Ca3MgB8O16 in Pc by r2SCAN => E_f -2.87 eV per atom
La7Mo7O30 (10-10) surface in #148 by r²SCAN+U => specific surface energy 0.53 J/m²
Ru2ZrSn in #225, temperature: 300 by Boltzmann equation in PET-MAD, on a structure that the potential relaxed and DFT didn't => average phonon broadening relative to mode frequency at 300 K from the BTE with a machine-learning force field 0.19 %, relative coherence contribution to the lattice thermal conductivity at 300 K (BTE, machine-learned potential) 0.51 %, MLIP-BTE ratio of four-phonon to total scattering for heat-conducting modes at T = 300 K 7.7 %, mean free path above which phonons carry half of the heat at 300 K (Boltzmann transport, machine-learned potential) 47.2 nm
cubic lead zirconium oxide by r²SCANh => electronic contribution to the dielectric constant 5.80, lowest zone-center optical phonon frequency -136 cm^-1, highest zone-centre vibrational frequency including the LO shift 702 cm^-1 [lab value: PbZrO3 (Pbam): electronic permittivity = 4.8]
potassium fluoride in #194, temperature: 300 by Boltzmann equation in r²SCAN => average κL at 300 K (BTE, r2SCAN) 4.10 W/m·K, smallest principal value of the lattice thermal conductivity tensor at 300 K from the Boltzmann transport equation with r²SCAN 4.05 W/m·K, ratio of largest to smallest principal lattice thermal conductivity at 300 K from the phonon Boltzmann equation at the r²SCAN level 1.04, mode-averaged phonon linewidth normalized by frequency at 300 K with the r2SCAN meta-GGA 4.5 %, off-diagonal share of the lattice thermal conductivity at 300 K from r2SCAN Boltzmann transport 4.84 % [lab value: KF (Fm-3m): thermal conductivity = 7.1 W/(m K) (273 K, sample pressed at 8000 atm)]
K13Sr6O6 in #123 by r2SCAN => bulk modulus B0 8 GPa
Mg2RhIrO6 in R3 by r2SCAN => theoretical VBM–CBM gap 0.00 eV
Na2TlBi in #225 by HSE06 => theoretical smallest direct gap 0.43 eV
Sc2VMoC4 in #194 by r2SCAN => ρ 5.43 g/cm3, crystal binding energy relative to isolated atoms 6.66 eV per atom, DOS at the Fermi level 0.394 per eV per atom
cerium orthotantalate in #14 by r2SCAN => V/N 13.0 Å3/atom
CdIn7Ga2ON9 in #26 by Meep, on r²SCAN with the gap of HSE06 => wire-grid polarizer extinction ratio at 193 nm 51.3 dB, transmittance of the wire-grid polariser at a wavelength of 193 nm 27 %
Ca4NdO5 in C2/m by r2SCAN => energy width ΔE of the transparent range above the lowest plasmon resonance 3.12 eV, spectral width of the hyperbolic region 0.48 eV, C* 51, CIE 1976 lightness (L*) 44, color coordinate a* 38, CIELAB b* 34
InGa3N4 in P63mc, temperature: 300 by Boltzmann equation in PET-MAD, on a structure that the potential relaxed and DFT didn't => relative coherence contribution to the lattice thermal conductivity at 300 K (BTE, machine-learned potential) 0.00 %, MLIP-BTE ratio of four-phonon to total scattering for heat-conducting modes at T = 300 K 5.0 %, mean free path above which phonons carry half of the heat at 300 K (Boltzmann transport, machine-learned potential) 437.2 nm, 300 K lattice thermal conductivity (LTC) along a from the Peierls–Boltzmann equation using a machine-learned potential 75.05 W/m·K, κL along b at 300 K (BTE, MLIP) 75.05 W/m·K, MLIP-based BTE lattice thermal conductivity along c at 300 K 86.65 W/m·K [lab value: In0.25Ga0.75N (alloy, P63mc): thermal conductivity = 2.8 W/(m K) (film, 608 nm, 295 K, time-domain thermoreflectance)]
LiCaMgFeO4 in P21/m by r²SCAN+U+rVV10 => V/N 12.3 Å3/atom
KAl3SnP4 in P3m1 by r²SCAN+rVV10 => E_f -0.62 eV per atom
lead monoselenide in #166 by rev-vdW-DF2 => E_f -0.34 eV per atom [lab value: PbSe (Fm-3m): formation enthalpy = -102.9 kJ/mol (298 K)]
ScZrTe6 in Pm by r²SCAN+D4 => shear modulus of elasticity 16 GPa, modulus of elasticity in tension 39 GPa
NdMoN3 in Pna21 by r2SCAN => shear modulus of elasticity 70 GPa, modulus of elasticity in tension 183 GPa
orpiment (diarsenic trisulfide) in #14, temperature: 300 by r²SCAN+rVV10 => κ_lat along the highest-conductivity axis (T = 300 K, r2SCAN+rVV10) 6.1 W/m·K, isotropic average of the lattice thermal conductivity tensor at 300 K without isotopic disorder (phonon Boltzmann equation, r2SCAN meta-GGA) 3.24 W/m·K, four-phonon contribution to the total scattering rate of heat-carrying phonons at 300 K (BTE, r2SCAN) 8.0 %, κ-weighted median phonon MFP (r2SCAN, BTE, 300 K) 21.2 nm, κL along a at 300 K (BTE, r2SCAN) 2.66 W/m·K, component of the lattice thermal conductivity tensor along b at 300 K (DFT-r2SCAN, BTE) 0.95 W/m·K [lab value: As2S3 (amorphous): thermal conductivity = 0.163 W/(m K) (283 K)]
Li3Ti5N8 in R-3m by r2SCAN => shear modulus of elasticity 143 GPa, modulus of elasticity in tension 347 GPa
BaBi6O in #164 by r²SCAN, intrinsic part, bands filled at 300 K => spin-Hall conductivity (SHC) at the r²SCAN level 467 ħ/e S/cm, unconventional spin Hall conductivity (r²SCAN, spin polarisation along the spin flow) 265 ħ/e S/cm
Y3RuO6 in R-3 by HSE06 => theoretical smallest direct gap 2.21 eV
Ni2IrSn4 in #166 by r2SCAN => magnetization M 0.00 μB per atom
InAlSe3S2 in #9 by r2SCAN => V/N 26.5 Å3/atom
pyrargyrite (silver orthothioantimonite) by r²SCAN+rVV10 => theoretical smallest direct gap 1.57 eV
Rb3KLi2Y2(O2)F10 in C2/c by r²SCAN+rVV10 => ρ 3.70 g/cm3, formation energy with respect to competing phases 60 meV per atom, crystal binding energy relative to isolated atoms 4.81 eV per atom
BaAgCuSiTe4 in Cc by HSE06 => lattice thermal conductivity κa at 300 K (Boltzmann transport, HSE06 hybrid functional) 0.77 W/m·K, κL along b at 300 K (BTE, HSE06) 0.58 W/m·K, phonon thermal conductivity along c at 300 K from Boltzmann transport calculations with the HSE06 hybrid functional 0.74 W/m·K, HSE06 BTE mean free path Λ50 at 50% thermal conductivity accumulation at 300 K 31.2 nm, average lattice thermal conductivity without isotope scattering at 300 K from the Boltzmann transport equation using HSE06 0.71 W/m·K, τ_4ph⁻¹/τ_tot⁻¹ for heat-carrying phonons at T = 300 K (HSE06, Boltzmann equation) 8.9 %
CsAu4Ga4 in I4/m, (130) surface by r2SCAN => specific surface energy 0.61 J/m²
Cs2TlP7 (1 1 0) surface in #8 by r²SCAN+rVV10 => specific surface energy 0.20 J/m²
LuCu4Sc3O4Se4 in #99, temperature: 600, bands: hse06, doping: 21 by r²SCAN's bands fitted to HSE06's (with spin-orbit coupling) => HSE06+SOC band gap of the bands used (negative for band overlap) 2.20 eV
MnPt3O8 in #26 by r2SCAN => κ-weighted median phonon MFP (r2SCAN, BTE, 300 K) 142.6 nm, four-phonon contribution to the total scattering rate of heat-carrying phonons at 300 K (BTE, r2SCAN) 2.6 %
Co2P in Pnma, (111) surface by r2SCAN => WF 4.69 eV